Calculated properties

PBEsol+U predicts that a Ga-on-Co substitution in trigonal Co₂CdF₆ (P3̄1m) (1 in 6) (remark: doubtful: the moment doesn't fit the electron count, so bands are partly filled on this k-mesh) has a total magnetic moment per cell of 15.04 Bohr magnetons and a max. atomic spin moment ms of 2.836 Bohr magnetons. r²SCAN predicts that a neutral O interstitial in rhombohedral ZnPd₂CoSc₄ (R3̄m) (32-atom cell) has a max. displacement of host atoms of 0.487 Å. PBEsol predicts that a Ru-on-Pt substitution in L12-ordered PtFe₃ (1 in 8) has a ΔE_sub of 1.17 eV. HSE06 gives the wolframite-type magnesium molybdate(010) surface (5.7 Å film) a calculated energy gap of 4.77 eV. In experiments on MgMoO4 (C2/m), the optical gap is 4.97 eV (the energy at which the edge's Urbach tails converge, from 100 to 500 K, by optical absorption, on a single crystal). PBEsol gives the monoclinic GaCuPt₄(100) surface (C2/m) (11.0 Å film) an electron work function of 5.66 eV. SG4 gives orthorhombic Nb₃SiC (Cmcm) an average DOS within approximately ±0.4 eV of the Fermi level of 0.433 states/eV per atom. M06-SX predicts that tetragonal Y₄P₃Se (I4/mmm) has an average DOS within approximately ±0.4 eV of the Fermi level of 0.177 states/eV per atom. r2SCAN+D3(BJ)-ATM predicts that a Bi-on-Sb substitution in monoclinic B₅P₂AsSb₂ (C2) (1 in 8) (remark: doubtful: the cell isn't fully relaxed) has a ΔE_sub of 1.10 eV. optB86b-vdW predicts that trigonal W₂Ta₅CN₆ (P3m1) has an average DOS within approximately ±0.4 eV of the Fermi level of 0.306 states/eV per atom. PBEsol gives a Zr-on-Hf substitution in tetragonal Ti₄HfN₅ (I4/mmm) (1 in 5) an average DOS within approximately ±0.4 eV of the Fermi level of 0.408 states/eV per atom. mBEEF predicts that hexagonal CoTi₃Zr₃Se₂ (P6̄2m) has an average DOS within approximately ±0.4 eV of the Fermi level of 0.765 states/eV per atom. rev-vdW-DF2 gives the (110) surface of Hf2NbCN2 (I4mm) (11.2 Å film) an average DOS within approximately ±0.2 eV of the Fermi level of 0.314 states/eV per atom. r²SCAN predicts that the monoclinic NbCaBa₂O₆(010) surface (C2/m) (11.9 Å film) has a specific surface energy of 1.03 J m⁻². rVV10 gives a sheet of CuB2C8N8 (C2/m) (1 layer) a max. atomic spin moment ms of 0.702 Bohr magnetons. EV93 gives a W-on-Nb substitution in MAX-phase niobium gallium carbide (1 in 16) an average DOS within approximately ±0.4 eV of the Fermi level of 0.394 states/eV per atom. HSE12s predicts that a nanosheet of tetragonal LiO₂Cl (P4₂/ncm) (3 layers) has a calculated smallest valence-to-conduction band gap at the same k-point of 4.849 eV. MEAM (force field) gives the (010) surface of Pt5Ni (Cmmm) (5.8 Å film) a specific surface energy of 2.13 J m⁻². HSE06 predicts that the cubic OsLaRb₂O₆(110) surface (Fm3̄m) (12.1 Å film) has an electron work function of 3.67 eV. HSE06 predicts that a neutral N interstitial in tetragonal Ag₂YSi₂ (I4/mmm) (25-atom cell, from the pure elements) (remark: doubtful: it includes the strain energy of another functional's geometry) has a ΔEf of 0.89 eV. HSE06 gives the (10-10) surface of Zr3Pt2PdZn3 (P-62m) (6.2 Å film) an electron work function of 3.82 eV. PBEsol gives the hexagonal InNbS₂(112̄0) surface (P6̄m2) (8.2 Å film) a specific surface energy of 1.29 J m⁻². r²SCAN predicts that tetragonal Nb₂HfSi₂ (P4/mbm) has a volume of 16.4 Å³/atom. LDA predicts that C substituting for N (site 1 of 4) in Sc6GaN7 (I4/mmm) (14.3% C) (remark: doubtful) has a total magnetic moment per cell of 0.101 Bohr magnetons and a max. atomic spin moment ms of 0.034 Bohr magnetons. r2SCAN+rVV10 predicts that a neutral As vacancy in CaMn2NAs (Cmcm) (30-atom cell) has a total magnetic moment per cell of 1 Bohr magnetons and a max. atomic spin moment ms of 3.464 Bohr magnetons. PBEsol gives WPt5Zn4 (P4/mmm) an average DOS within approximately ±0.2 eV of the Fermi level of 0.331 states/eV per atom. PET-MAD-S 1.6 (machine-learned potential) gives Ag4Zn4InGa3 (P3m1) (remark: doubtful: the cell and its end members may not have kept one structure) an E_mix (ref. AgZnGa and AgZnIn, both P3m1) of 6.016 meV atom⁻¹. r²SCAN gives the tetragonal PtBaGe₃(100) surface (I4mm) (6.8 Å film) an electron work function of 3.65 eV. PBEsol gives a neutral Cu interstitial in rhombohedral Al₃GaP₂As₂ (R3m) (32-atom cell, from the pure elements) a ΔEf of 1.73 eV. M11 gives Sb substituting for S (site 4 of 4) in CsCrP2S7 (C2) (1 in 28) (remark: doubtful) a calculated largest gap near EF of 5.997 eV, a calculated energy of the lowest unoccupied state relative to the highest occupied state of 5.997 eV, a total magnetic moment per cell of 11 Bohr magnetons and a max. atomic spin moment ms of 3.358 Bohr magnetons. LDA gives a (112̄0) surface slab of Cu₂AgRu (about 8 Å thick) (remark: doubtful) an electron work function of 4.51 eV. PET-OMat-S (machine-learned potential) gives Cu2In2TeS3 (C2) an aggregate shear-wave velocity VS of 2.126 km s⁻¹ and an elastic Debye temperature θD of 246.5 K. mBEEF gives the (110) surface of Sc2HfIn (P4/mmm) (6.9 Å film) an electron work function of 3.80 eV.